{"compound": "Ir4Pt6Ni2CuAu3", "space_group": "P1", "system": "at 1.5 GPa", "method": "HSE06", "computed band gap Eg [eV]": 0.00}
{"compound": "K2MnF4", "space_group": "I4/mmm", "method": "r2SCAN0", "highest spin magnetic moment among all atomic sites [μ_B]": 4.660, "measured": "ordered moment 4.5 μB (tetragonal, for Mn, neutron diffraction)"}
{"compound": "LiNbRuSi", "space_group": "F-43m", "method": "GAM", "remark": "doubtful: the gap is so narrow that the bands may be inverted", "electron band mass [m_e]": 0.35}
{"compound": "Y2SiCrO8", "space_group": "I-4", "system": "at 2 GPa", "method": "r²SCAN", "energy at which optical absorption first reaches 10 per micrometre [eV]": 2.084, "reflectivity at 589 nm [%]": 21.21, "index of refraction at 589 nm": 2.601, "k (589 nm)": 0.488, "index of refraction at 193 nm": 2.220, "k (193 nm)": 0.526}
{"compound": "Ga6AlPSb6", "space_group": "Imm2", "system": "under biaxial strain of -3% in the (001) plane", "method": "mTASK", "computed band gap Eg [eV]": 0.97}
{"compound": "Co4Ni2Pd3", "space_group": "Immm", "method": "MACE-MPA-0 (machine-learned potential)", "G_VRH [GPa]": 78.40, "aggregate Young's modulus Y (VRH) [GPa]": 204.9, "isotropic Poisson ratio (VRH)": 0.307, "polycrystalline longitudinal sound velocity [km/s]": 5.363, "polycrystalline shear wave velocity [km/s]": 2.831, "ΘD (elastic) [K]": 404.1}
{"compound": "Cu3VSe2Te2", "space_group": "Cmm2", "system": "ordered variant in P1", "method": "LDA", "remark": "doubtful: it includes the strain energy of another functional's geometry", "total-energy difference E − E(ordered Cmm2) [meV atom⁻¹]": -0.044}
{"compound": "NiTe2O6F2", "space_group": "P-3", "method": "N12", "highest spin magnetic moment among all atomic sites [μ_B]": 1.444}
{"compound": "InGa2BSb4", "space_group": "R3m", "method": "r²SCAN", "formation energy per atom [eV atom⁻¹]": 0.07}
{"compound": "Mg3Cd3SSe5", "space_group": "P3m1", "method": "PBEsol", "computed band gap Eg [eV]": 1.05}
{"compound": "Se3Te2", "space_group": "Cc", "system": "under biaxial strain of +3.6% in the (001) plane", "method": "rev-vdW-DF2", "remark": "doubtful", "E(ε) − E(0) [meV atom⁻¹]": 2.422}
{"compound": "CrAs2", "space_group": "C2/m", "method": "OFR2", "computed band gap Eg [eV]": 0.00}
{"compound": "VSnO2", "space_group": "R-3m", "method": "r²SCAN", "magnetization M [μB/atom]": 0.48}
{"compound": "Ag8Ni", "space_group": "I4/mmm", "system": "(001) biaxial strain, ε∥ = +3%, ε⊥ = 0", "method": "r2SCAN+rVV10", "remark": "doubtful", "density of electronic states g(E) within roughly 0.2 eV on either side of the Fermi level [states/eV per atom]": 0.325}
{"compound": "Cd2Pb", "space_group": "Fm-3m", "system": "with the lattice vectors of Mg2Pb", "method": "PBEsol", "wavenumber of the lowest-lying optical phonon at the Brillouin zone centre (negative if imaginary) [cm-1]": 87.74}
{"compound": "AgMnSi", "space_group": "P4/nmm", "method": "rVV10", "formation energy per atom [eV atom⁻¹]": 0.05}
{"compound": "MoSe2", "space_group": "C2/m", "method": "rVV10", "average volume per atom [Å³/atom]": 21.6}
{"compound": "Mg2AgAlTe4", "space_group": "I-42m", "system": "under biaxial strain of -1.5% in the (100) plane", "method": "HSE06", "computed band gap Eg [eV]": 2.65}
{"compound": "TeAs2", "space_group": "P-3m1", "system": "+1.5% uniaxial strain along [1-100]", "method": "r2SCAN0", "remark": "doubtful", "computed Eg (direct) [eV]": 0.752}
{"compound": "Y3AgPd2Si2Ge", "space_group": "Amm2", "system": "+3% uniaxial strain along [100]", "method": "LDA", "density of electronic states g(E) within roughly 0.2 eV on either side of the Fermi level [states/eV per atom]": 0.585}
{"compound": "CdCuZn2Se4", "space_group": "I-42m", "method": "r²SCAN", "remark": "doubtful", "lattice parameter c [Å]": 11.61}
{"compound": "SrHgGeSe4", "space_group": "Ama2", "system": "at 1 GPa", "method": "r²SCAN", "computed Eg (direct) [eV]": 1.465, "measured": "SrHgGeSe4 (Ama2) at ambient pressure: optical gap 2.42 eV (at an unstated temperature)"}
{"compound": "Ti5Te4", "space_group": "I4/m", "method": "PBEsol+DMFT", "long-time d-shell moment in the paramagnet (maximum over sites) [μ_B]": 0.254, "maximum instantaneous local moment of a d shell [μ_B]": 1.704, "quasiparticle mass enhancement factor m*/mb": 1.299}
{"compound": "Ba2SrZr2PbO9", "space_group": "P-3m1", "method": "G0W0+BSE", "Eb^exc of the direct-exciton ground state [eV]": 0.885, "EX (lowest bright state) [eV]": 4.294, "index of refraction n at a wavelength of 589 nm accounting for electron-hole attraction": 2.186}
{"compound": "CaPdSe2O6", "space_group": "C2/c", "method": "PBEsol", "harmonic mean of the directional hole effective masses [m_e]": 1.612}
{"compound": "Cd2HgS2Se", "space_group": "Imm2", "method": "vdW-DF", "computed band gap Eg [eV]": 0.26}
{"compound": "BaCaCu4O6", "space_group": "P21/m", "system": "on the lattice of CaPbCu4O6", "method": "r²SCAN", "isotropic Poisson ratio (VRH)": 0.398, "polycrystalline longitudinal sound velocity [km/s]": 3.937, "polycrystalline shear wave velocity [km/s]": 1.619, "ΘD (elastic) [K]": 230.9}
{"compound": "CoPtAs", "space_group": "F-43m", "method": "PBEsol", "bulk modulus B0 [GPa]": 198}
{"compound": "AgNi2IO6", "space_group": "R3", "system": "under biaxial strain of -1% in the (0001) plane", "method": "r²SCAN", "remark": "not the ground state", "highest spin magnetic moment among all atomic sites [μ_B]": 1.696, "E(ε) − E(0) [meV atom⁻¹]": 1.963, "mean biaxial stress (tension positive) [GPa]": -2.759}
{"compound": "4Hc-TaSe2", "space_group": "P6_3mc", "system": "under biaxial strain of +1% in the (0001) plane", "method": "sX-LDA", "computed band gap Eg [eV]": 0.00, "measured": "unstrained TaSe2 (P63/mmc): band gap 0 eV (a metal, no gap)"}
{"compound": "CrTa4NbC6", "space_group": "P2/m", "method": "r²SCAN", "average volume per atom [Å³/atom]": 10.9}
{"compound": "C22H14", "space_group": "P-1", "system": "at 1 GPa", "method": "r2SCAN+D4", "average volume per atom [Å³/atom]": 8.5, "measured": "C22H14 (P-1) at ambient pressure: volume 9.52 Å³/atom (293 K, diffraction)"}